First-principles data

Compound  Symmetry  Case  Functional  Remark  Result  observed
MoCoGa  I4mm  (110) surface, 13.7 Å film  DFT-PBEsol  -  work function φ 4.5 eV  -
W2MoCrC3N  P1  -  PET-OMat-S (machine-learned potential)  -  G_VRH 231.7 GPa; E_Hill 569.2 GPa; largest normal-mode wavenumber at the simulation cell's Brillouin-zone center 713.0 cm-1; alloy formation enthalpy from the P-62m parent compounds W2MoCrN4 and W2MoCrC4 -29.20 meV/atom; ν_H 0.228; longitudinal sound velocity v_l (polycrystalline) 7.466 km/s  -
CaMg6In4  P-6m2  neutral indium vacancy (VIn) (6-fold site), 33-atom cell, from the pure elements  SCAN+rVV10  doubtful: it includes the strain energy of another functional's geometry  defect formation energy 1.2 eV  -
TiCu3Al2  P6_3/mmc  neutral titanium vacancy (VTi), 48-atom cell  DFT-r2SCAN  -  DOS within ~0.4 eV of E_F 0.444 states/eV per atom  -
WIr3Co2  -  (110) thin film, about 8 Å thick (on the ordered crystal's own axes), with Ni for the outermost Co  DFT-HSE06  doubtful  work function φ 4.8 eV  -
ZrTiSe3Te  Pm  neutral selenium vacancy (VSe) (site 3 of 6), 24-atom cell, from the pure elements  rVV10  -  defect formation energy 3.2 eV  -
Ta5WMo4  P4/mmm  -  SevenNet-l3i5 (machine-learned potential)  -  lowest optical phonon frequency at Γ (imaginary shown as negative) 42.24 cm-1  -
ZnSnAsSb  Cc  -  DFT-r2SCAN  -  formation energy -0.2 eV per atom  -
Pd13Si2  P-1  (100) facet, 9.7 Å film  vdW-DF2  -  work function φ 5.2 eV  -
Ta4NbW5  P4/mmm  (101) facet, 9.4 Å film  DFT-PBEsol  -  theoretical band gap 0.0 eV  -
In2GaP3  R3  silicon replacing indium (SiIn) (site 2 of 2), 1 in 16  SevenNet-0 (machine-learned potential)  -  substitutional energy -0.1 eV  -
K2Ni3S4  Fddd  (010) facet, 5.0 Å film  DFT-PBEsol  -  work function φ 3.6 eV  -
CoAuIn3  P3m1  neutral Co vacancy, 30-atom cell  DFT-r2SCAN  doubtful: the average over energy may be far from the value at the Fermi level itself, and can even change the other way  DOS within ~0.4 eV of E_F 0.376 states/eV per atom  -
PtTa2S6  C2/m  -  HSE06+D3(BJ)  -  DOS within ~0.2 eV of E_F 0.061 states/eV per atom  -
Sr2CaNi7B2  C2/m  platinum replacing nickel (PtNi) (6-fold site), 1 in 21  SevenNet-l3i5 (machine-learned potential)  -  substitutional energy -1.4 eV  -
triclinic bismuth niobate  -  -  RS-DDH  -  theoretical largest eigenvalue gap in the neighborhood of the Fermi level 4.207 eV; theoretical E_LUMO − E_HOMO 4.207 eV  optical gap 3.36 eV (at an unstated temperature, by diffuse reflectance, on a polycrystal)
YCrPt6  P4/mmm  -  DFT-r2SCAN  -  DOS within ~0.4 eV of E_F 0.937 states/eV per atom; electron spin polarization in an energy window around E_F 35.37 %; largest local magnetic moment (spin contribution) 3.296 μB  -
Ca2MgPd2  Immm  (100) facet, 10.8 Å film  DFT-r2SCAN  -  average nearest-neighbor distance 2.758 Å; distance between the top and bottom atomic planes of the slab 8.615 Å; minimum atomic pair distance r_min 2.568 Å  -
TaW5Mo4  P4/mmm  neutral antisite molybdenum on the tungsten sublattice (MoW) (site 3 of 3), 40-atom cell  DFT-r2SCAN  -  DOS within ~0.4 eV of E_F 0.477 states/eV per atom  -
Mg2Au9Zn  P4/mmm  neutral magnesium vacancy (VMg), 24-atom cell  BEEF-vdW  -  DOS within ~0.4 eV of E_F 0.296 states/eV per atom  -
AuCu2Zn  I-4m2  (100) surface, 7.5 Å film  DFT-PBEsol  -  work function φ 4.7 eV  -
Hf2RuSi2  C2/m  (010) surface, 6.0 Å film  DFT-HSE06  doubtful: it includes the strain energy of another functional's geometry  surface energy σ 2.7 J/m^2  -
SrB2MnO6  R-3  -  DFT-PBEsol  -  largest local magnetic moment (spin contribution) 2.550 μB  -
Li5HF4  R-3m  -  DFT-HSE06  -  theoretical largest eigenvalue gap in the neighborhood of the Fermi level 6.495 eV; theoretical E_LUMO − E_HOMO 6.495 eV  -